orthorhombic La4Ni14Br [Cmmm] by r²SCAN → calculated band gap 0.0 eV
CdZn4S5 [P3m1] by r²SCAN+rVV10 → calculated band gap 1.9 eV [expt.: CdZn4S5 (alloy, F-43m): band gap = 3.25 eV (film, 190 nm, optical absorption)]
rhombohedral WMoO6 [R3m] by HSE → calculated band gap 3.5 eV
tetragonal ScSbO4 [I4_1/a] by HSE → calculated band gap 4.2 eV
tetragonal Zn3GaS4Cl [P-4] by r²SCAN+rVV10 → calculated band gap 2.4 eV
tetragonal CaZrSiS2 [P4/nmm] by r²SCAN → calculated band gap 0.0 eV
monoclinic Ga4Al2O9 [C2/m] by HSE → calculated band gap 4.7 eV
rhombohedral TlBiTe2 [R-3m] by HSE → calculated band gap 0.7 eV
monoclinic MgZr2Ta3C6 [C2/m] by r²SCAN → calculated band gap 0.0 eV
trigonal Zn2In3Sn2N7 [P3] by HSE → calculated band gap 0.3 eV
Tl2LaP2S7 [C2/m] by HSE → calculated band gap 3.1 eV
Y13HfGe7Se7 [C2] by HSE → calculated band gap 0.0 eV
trigonal RhAuIn3 [P3m1] by r²SCAN → calculated band gap 0.0 eV
monoclinic RhVO4 [Cc] by r²SCAN → calculated band gap 0.6 eV
orthorhombic BeTe [Pnnm] by r²SCAN+rVV10 → calculated band gap 2.2 eV [expt.: BeTe (zinc blende, F-43m): band gap = 2.8 eV (300 K, indirect, optical reflection)]
monoclinic BiHf17Sn6O48 [P2] by HSE → calculated band gap 1.8 eV
tetragonal Y3Si6N11 [P4bm] by HSE → calculated band gap 4.3 eV
orthorhombic ZnSe [Pbam] by HSE → calculated band gap 2.5 eV [expt.: ZnSe (zincblende, F-43m): band gap = 2.67 eV]
orthorhombic Yb2GeS4 [Pnma] by HSE → calculated band gap 1.1 eV
CaBeO2 [P3121] by HSE → calculated band gap 6.9 eV
KTl3Zn2B4O10 [P-1] by HSE → calculated band gap 4.0 eV
NdCo9Si4 [I4/mcm] by r²SCAN (remark: 4f levels left out) → calculated band gap 0.0 eV
LaBiHfO6 [P312] by HSE → calculated band gap 3.5 eV
orthorhombic InAl3Sb4 [Pmn2_1] by DD-r²SCANH with spin-orbit coupling → calculated band gap 1.3 eV